DFT results

Compound & Space group & System & Theory & Remark & Result & observed \\
\hline
Li2ReBr6 & R-3 & - & r2SCAN & not the ground state & largest spin moment on one atom 2.053 μB & - \\
Sr₂YFeO₆ & Fm3̄m & - & vdW-DF2 & not the ground state & largest spin moment on one atom 2.315 μB & - \\
CsLiMnTe₂ & I4̄m2 & -0.8% biaxial strain parallel to (001) & MS-B86bl & not the ground state & largest spin moment on one atom 4.398 μB; energy relative to the unstrained cell 0.551 meV/atom; mean in-plane stress, positive in tension -0.329 GPa & - \\
Ni2SiO4 & Fd-3m & +1.5% biaxial strain in the (111) plane & LDA+U & - & largest spin moment on one atom 1.755 μB & unstrained Ni2SiO4 (Pnma): ordered moment = 2.08 μB (for Ni, 2 K, neutron powder diffraction) \\
SrMoF₆ & C2/m & -0.75% biaxial strain parallel to (100) & HSE06 & - & largest spin moment on one atom 1.264 μB & - \\
ordered MgMnS₁.₅Te₀.₅ & Pm & - & LDA & - & largest spin moment on one atom 3.398 μB & - \\
IrPdO₄ & Cmmm & - & M06-SX & - & largest spin moment on one atom 0.754 μB & - \\
CuSO4 & I-4 & - & HSE06 & - & largest spin moment on one atom 0.804 μB & CuSO4 (CuSO4 type, Pnma): ordered moment = 0.8 μB (for Cu, neutron diffraction) \\
Gd₂O₂Se & P3̄m1 & - & RS-DDH & - & largest spin moment on one atom 6.932 μB & - \\
KCoO₂ & P4/nmm & -1% biaxial strain parallel to (001) & r2SCAN & not the ground state & largest spin moment on one atom 2.807 μB; energy relative to the unstrained cell 1.737 meV/atom; mean in-plane stress, positive in tension -1.961 GPa & - \\
MnBi₂O₆ & P3̄1m & - & HSE06 & not the ground state & largest spin moment on one atom 4.513 μB & - \\
CuSiO₃ & Pmma & ε_biax = +1% in the (001) plane, all other strains zero & HSE06+D3(BJ) & not the ground state & largest spin moment on one atom 0.778 μB; energy relative to the unstrained cell 1.623 meV/atom; mean in-plane stress, positive in tension 2.281 GPa & - \\
GdRbO₂ & R3̄m & - & r2SCAN & - & largest spin moment on one atom 6.925 μB & - \\
CeSH & P6₃/mmc & keeping the CeSeH lattice & r2SCAN & - & largest spin moment on one atom 0.923 μB & - \\
Mn₅Si & R32 & - & HISS & - & largest spin moment on one atom 4.339 μB & - \\
GdSc₅TeO₁₂ & P1 & - & HISS & - & largest spin moment on one atom 6.901 μB; energy of mixing from Gd6TeO12 and Sc6TeO12 in the R-3 structure 17.95 meV/atom & - \\
NiSc2SiO6 & R-3 & - & PBEsol+SOC & - & largest spin moment on one atom 1.539 μB; largest orbital moment on one atom, in size 0.135 μB & - \\
CaMnF₆ & R3̄m & keeping the SrMnF₆ lattice & r²SCAN+rVV10 & - & largest spin moment on one atom 2.577 μB & - \\
CaVZnF₆ & P312 & +3.6% biaxial strain parallel to (0001) & HSE06 & - & largest spin moment on one atom 2.464 μB; energy relative to the unstrained cell 10.74 meV/atom; mean in-plane stress, positive in tension 3.605 GPa & - \\
MoF₅ & C2/c & - & HISS & - & largest spin moment on one atom 0.598 μB & - \\
ordered KVBr₂.₅Cl₀.₅ & Amm2 & - & LDA & not the ground state & largest spin moment on one atom 2.865 μB & - \\
Lu3MoO6 & R-3 & - & HSE06 & - & largest spin moment on one atom 2.503 μB & - \\
Cu₂NiPbO₄ & P2/m & - & r2SCAN & not the ground state & largest spin moment on one atom 1.656 μB & - \\
OsHBr₆ & C2/m & external pressure of 2 GPa & r2SCAN & - & largest spin moment on one atom 1.778 μB & - \\